DFT results

CsKNa8Ba2 (P3m1); PBE+D3; density of states within about 0.4 eV of the Fermi energy 0.749 states/eV per atom
In6PAs5 (C222); DFT (LDA); lattice parameter a 5.981 Å; unit cell dimension b 17.94 Å; c-axis length 5.983 Å
Mg4Cd2P2ICl5 (I4/mmm); DFT-PBE; hole effective mass (harmonic mean over directions) 0.480 mₑ; excess enthalpy over a mechanical mixture of P4/mmm Mg2CdPCl3 and P4/mmm Mg2CdPI3 1.494 meV per atom
hexagonal Nb5TaC6 (P-6), V_Nb^{0} defect (site 1 of 4), 36-atom cell; DFT-PBEsol; average outward breathing displacement of the defect's nearest neighbours 0.487 Å; largest displacement magnitude among host-lattice atoms 0.487 Å
monoclinic Al2InSc2N5 (Cm); r2SCAN+D3(BJ); calculated E_gap 2.08 eV
cubic Ti3ScN4 (Pm-3m), Al_Ti defect, 1 in 12; DFT-PBE; lattice parameter a 4.304 Å; ⟨d_NN⟩ (dopant site, 6-fold coordination) 2.093 Å; lattice volume change on a per-atom basis -0.481 %
CsCl-type ruthenium monoaluminide (110), 4.2 Å film; DFT-PBE; mean NN distance 2.576 Å; film thickness t from the outermost nuclear positions 2.103 Å; min. internuclear distance 2.576 Å
InGaSeTe (R3m); GLLB-SC (remark: doubtful: the k-points may have missed a band edge, or a crossing of bands); calculated minimum direct band gap 0.356 eV
tetragonal TiZrHf2O8 (P-42m); DFT (LDA) (remark: doubtful: it includes the strain energy of another functional's geometry); excess enthalpy over a mechanical mixture of Pban HfZrO4 and Pban HfTiO4 -7.839 meV per atom
TaNbMo2S8, sheet; DFT (r2SCAN) (remark: doubtful: it includes the strain energy of another functional's geometry); mixing enthalpy ΔH_mix with respect to NbMoS4 and TaMoS4 in the same 2D structure -0.382 meV per atom
trigonal CSi3 (11-20) (P3m1), 6.8 Å film; PW91 (remark: doubtful: it includes the strain energy of another functional's geometry); surface energy γ 0.69 J/m^2
MgZn2O3 (I-4m2), neutral O vacancy (next to 4 Zn), 30-atom cell, from the pure elements; DFT-PBEsol; E_form 3.82 eV
tetragonal AlGaTi (I4_1md), V_Al^{0} defect (next to 2 Al, 4 Ga and 6 Ti), 24-atom cell; optB88-vdW (remark: doubtful: the average over energy may be far from the value at the Fermi level itself, and can even change the other way); density of states within about 0.4 eV of the Fermi energy 0.486 states/eV per atom
monoclinic SnTiW2S8 (C2/m); r2SCAN+D3(BJ); atomic volume 20.2 Å³ per atom
trigonal InAlYN3 (11-20) (P3m1), 8.1 Å film; DFT (r2SCAN); conduction band minimum below the vacuum level 2.81 eV
orthorhombic NiPdGe2 (100) (Pmn2_1), 7.1 Å film; DFT-PBE; density of states within about 0.4 eV of the Fermi energy 0.505 states/eV per atom
CuAl2-type NiTa2; DFT-PBE; lattice parameter a 6.231 Å; c-axis length 4.863 Å; ρ_calc 14.79 g/cm3; mean NN distance 2.572 Å; min. internuclear distance 2.432 Å; vs experimental value: a = 6.197, c = 4.86 Å (diffraction)
tetragonal ZnSb2O6 (zinc antimonate) (P4_2/mnm), (100)-oriented surface, 7.0 Å film; PET-OMAD-S (machine-learned potential); surface energy γ 1.16 J/m^2
monoclinic Ge2BiSb3Te8 (Cm); rev-vdW-DF2; lattice parameter a 27.64 Å; unit cell dimension b 4.300 Å; c-axis length 7.453 Å; ρ_calc 6.551 g/cm3; mean NN distance 2.998 Å; conventional unit cell angle β 95.19 °
Ni3Sn-type Rh3Mo (0001), 8.7 Å film; DFT-PBEsol; E_vac − E_F 5.22 eV
α-V2O5 (Pmmn), (010) surface, 11.5 Å film; DFT-PBE; calculated minimum direct band gap 1.640 eV; vs experimental value: bulk V2O5 (Pmmn): smallest direct gap = 2.3 eV (powder, diffuse reflectance)
tetragonal HfTiCN (P4/mmm); DFT-PBE; atomic volume 11.2 Å³ per atom
trigonal Al3PAsSb (P3m1); DFT-PBEsol; calculated largest eigenvalue gap in the neighborhood of the Fermi level 0.394 eV; calculated HOMO-LUMO gap 0.394 eV
monoclinic Nb3AsP2 (Cm); DFT-PBEsol; atomic volume 16.1 Å³ per atom
hexagonal MoWN2 (11-20) (P6_3/mmc), 5.7 Å film; DFT-PBE; mean NN distance 2.081 Å; film thickness t from the outermost nuclear positions 4.106 Å; min. internuclear distance 2.057 Å
HfZrO4 (P21/c); DFT-PBEsol; atomic volume 12.5 Å³ per atom
orthorhombic SnHfZrSr3O9 (Amm2); revPBE (remark: doubtful: it includes the strain energy of another functional's geometry); excess enthalpy over a mechanical mixture of Cmmm Sr3ZrSn2O9 and Cmmm Sr3ZrHf2O9 -5.006 meV per atom
trigonal Cd2SeTe (11-20) (P3m1), 6.7 Å film; DFT (LDA) (remark: doubtful: it includes the strain energy of another functional's geometry); surface energy γ 0.34 J/m^2
monoclinic Ga2AlLi3O6 (100) (C2/m), 12.6 Å film; PBE+D3(BJ) (remark: doubtful: it includes the strain energy of another functional's geometry); surface energy γ 2.60 J/m^2
trigonal WNbS3Se (P3m1); DFT (LDA) (remark: doubtful); density of states within about 0.4 eV of the Fermi energy 0.387 states/eV per atom
rhombohedral Zn2SeTe (11-20) (R3m), 8.3 Å film; HSE06@PBE; conduction band minimum below the vacuum level 3.32 eV
monoclinic PtTaS3Se (Pm), two-dimensional crystal, 1 layer; DFT (r2SCAN); density of states within about 0.2 eV of the Fermi energy 0.634 states/eV per atom